Computed values

## TaWNb<sub>2</sub>C<sub>4</sub> (P3m1)
PBEsol results
formation energy from the elements: -0.23 eV/atom

## Pb3CGe2 (I-4m2)
PBEsol results
formation energy from the elements: 0.80 eV/atom

## Sc<sub>2</sub>SnSeS<sub>3</sub> (Cm)
PBEsol results
formation energy from the elements: -1.47 eV/atom

## NaLiCs2S2 (C2/m)
PET-OMAD-S (machine-learned potential) results
formation energy from the elements: -0.99 eV/atom

## SrHfPd2 (P4/mmm)
r²SCAN results
formation energy from the elements: -0.63 eV/atom

## CrNi<sub>5</sub> (P4/mmm)
MACE-MPA-0 (machine-learned potential) results
formation energy from the elements: 0.02 eV/atom

## L12 YAl<sub>3</sub>
PBEsol results
formation energy from the elements: -0.45 eV/atom
measured: YAl3 (P63/mmc): formation enthalpy -186 kJ/mol (give or take 0.019, at 298 K, by high-temperature Calvet calorimetry)

## Ca<sub>3</sub>VO<sub>4</sub> (Cmmm)
MS2 results
remark: not the ground state; doubtful: it includes the strain energy of another functional's geometry
formation energy from the elements: -2.83 eV/atom

## Y<sub>3</sub>Ir<sub>2</sub>Zn (P4/mmm)
HSE06 results
formation energy from the elements: -0.78 eV/atom

## HfRhCuAl (F-43m)
HSE06 results
formation energy from the elements: -0.74 eV/atom

## Ga<sub>2</sub>AlBAs<sub>4</sub> (P-42m)
LDA results
formation energy from the elements: -0.16 eV/atom

## Nb2WCN2 (Amm2, no. 38)
HSE06 results
formation energy from the elements: -0.72 eV/atom